[PBE+D3] GeHg2SnO5 [No. 156], at 4.5 GPa: average DOS within approximately ±0.2 eV of the Fermi level = 0.156 states/eV per atom
[WC] MgGdFe4 [No. 216] (remark: not the ground state): average DOS within approximately ±0.2 eV of the Fermi level = 1.165 states/eV per atom, electron spin polarization in an energy window around EF = -24.08 %, maximum local spin moment = 6.831 μB
[PBE] AuNiPdSn [P3m1], -2% biaxial strain in the (11-20) plane (remark: doubtful: the k-mesh, or the interpolation on it, may be too coarse): average DOS within approximately ±0.2 eV of the Fermi level = 0.492 states/eV per atom
[PBEsol] B2 NiAl, -3% biaxial strain in the (110) plane: average DOS within approximately ±0.2 eV of the Fermi level = 0.397 states/eV per atom, average vF = 7.209 10⁵ m/s, E(ε) − E(0) = 27.30 meV per atom, mean biaxial stress (tension positive) = -13.00 GPa
[LAK] NiCuAl2 [No. 8], on the lattice of AgCuAl2: average DOS within approximately ±0.2 eV of the Fermi level = 0.279 states/eV per atom, average vF = 7.326 10⁵ m/s
[optB88-vdW] L10 NiZn, +0.5% uniaxial strain along [110]: average DOS within approximately ±0.2 eV of the Fermi level = 0.306 states/eV per atom, E(ε) − E(0) = 0.120 meV per atom, uniaxial stress σ (positive in tension) = 0.539 GPa
[r2SCAN] ordered Sn0.125Si0.875 [No. 156], +2.4% uniaxial strain along [0001]: average DOS within approximately ±0.2 eV of the Fermi level = 0.079 states/eV per atom, E(ε) − E(0) = 7.457 meV per atom, uniaxial stress σ (positive in tension) = 4.487 GPa
[r2SCAN] AgZn [No. 221], on the lattice of AgCd: average DOS within approximately ±0.2 eV of the Fermi level = 0.266 states/eV per atom, average vF = 14.18 10⁵ m/s
[LDA] Cd3P2 [No. 164]: average DOS within approximately ±0.2 eV of the Fermi level = 0.220 states/eV per atom
[r2SCAN] ScCo3P2 [P6/mmm], +3.6% shear strain between [1-100] and [0001]: average DOS within approximately ±0.2 eV of the Fermi level = 0.485 states/eV per atom, electron spin polarization in an energy window around EF = 18.96 %, maximum local spin moment = 0.041 μB
[PBE+D3(BJ)] Sb [No. 225]: average DOS within approximately ±0.2 eV of the Fermi level = 0.686 states/eV per atom, average vF = 14.12 10⁵ m/s
[PBE] PbSrNb2O6 [No. 123]: average DOS within approximately ±0.2 eV of the Fermi level = 0.326 states/eV per atom
[LDA] Ag2PdSn [P3m1]: average DOS within approximately ±0.2 eV of the Fermi level = 0.312 states/eV per atom
[revTPSS] TiNbRu2 [No. 123], +1.2% shear strain between [110] and [001]: average DOS within approximately ±0.2 eV of the Fermi level = 0.771 states/eV per atom, average vF = 3.358 10⁵ m/s
[LDA] Sr2TiCoO6 [No. 123], +4.5% uniaxial strain along [001]: average DOS within approximately ±0.2 eV of the Fermi level = 0.523 states/eV per atom, electron spin polarization in an energy window around EF = -89.38 %
[PBEsol] Ga3AsSb2 [No. 156], +2.4% uniaxial strain along [1-100]: average DOS within approximately ±0.2 eV of the Fermi level = 0.033 states/eV per atom, E(ε) − E(0) = 3.723 meV per atom, uniaxial stress σ (positive in tension) = 1.954 GPa
[optB88-vdW] Ta4VC5 [No. 166], +1% biaxial strain in the (0001) plane: average DOS within approximately ±0.2 eV of the Fermi level = 0.406 states/eV per atom
[r2SCAN] Ta3Mo5 [No. 47]: average DOS within approximately ±0.2 eV of the Fermi level = 0.537 states/eV per atom
[SCAN] WTiO4 [No. 119], -2% biaxial strain in the (001) plane: average DOS within approximately ±0.2 eV of the Fermi level = 0.265 states/eV per atom
[PBE] La2VAlO6 [P4/mmm]: average DOS within approximately ±0.2 eV of the Fermi level = 0.216 states/eV per atom, electron spin polarization in an energy window around EF = 83.08 %, maximum local spin moment = 1.534 μB
[PBE] orthorhombic NiGe [No. 62], -2.4% biaxial strain in the (100) plane: average DOS within approximately ±0.2 eV of the Fermi level = 0.293 states/eV per atom
[rev-vdW-DF2] TaSi2C3 [Imm2], +2% biaxial strain in the (001) plane: average DOS within approximately ±0.2 eV of the Fermi level = 0.229 states/eV per atom, E(ε) − E(0) = 9.577 meV per atom, mean biaxial stress (tension positive) = 6.349 GPa
[PW91] LaNbCoAu [No. 38], on the lattice of LaZrCoAu: average DOS within approximately ±0.2 eV of the Fermi level = 1.133 states/eV per atom, average vF = 2.383 10⁵ m/s
[PBEsol] Ni3AgCuIn [No. 156]: average DOS within approximately ±0.2 eV of the Fermi level = 0.533 states/eV per atom
[LAK] MgAg2 [No. 15]: average DOS within approximately ±0.2 eV of the Fermi level = 0.253 states/eV per atom
[r2SCAN] LaTi2BiO6 [No. 155]: average DOS within approximately ±0.2 eV of the Fermi level = 0.402 states/eV per atom
[WC] WHfS4, ultrathin sheet, on the lattice of WMoS4: average DOS within approximately ±0.2 eV of the Fermi level = 0.457 states/eV per atom
[PBE+U] SrCaCo2O4 [I4/mmm]: average DOS within approximately ±0.2 eV of the Fermi level = 0.292 states/eV per atom, electron spin polarization in an energy window around EF = -66.40 %, maximum local spin moment = 2.490 μB
[revPBE] TaNbTe5 [No. 6]: average DOS within approximately ±0.2 eV of the Fermi level = 0.716 states/eV per atom
[r²SCAN+rVV10] MnPtAgSn [No. 216]: average DOS within approximately ±0.2 eV of the Fermi level = 0.321 states/eV per atom, average vF = 7.541 10⁵ m/s, electron spin polarization in an energy window around EF = -9.21 %, maximum local spin moment = 4.090 μB
[PBE] CaMnBi2 [No. 129], -3% biaxial strain in the (110) plane, other dimensions held: average DOS within approximately ±0.2 eV of the Fermi level = 0.337 states/eV per atom, maximum local spin moment = 4.225 μB; vs lab value: unstrained CaMnBi2 (P4/nmm): ordered moment 3.73 μB (for Mn, 10 K, neutron powder diffraction)
[LDA] Fe3Pd [No. 166], on the lattice of Fe3Co: average DOS within approximately ±0.2 eV of the Fermi level = 1.342 states/eV per atom, average vF = 3.190 10⁵ m/s, electron spin polarization in an energy window around EF = -11.68 %, maximum local spin moment = 2.018 μB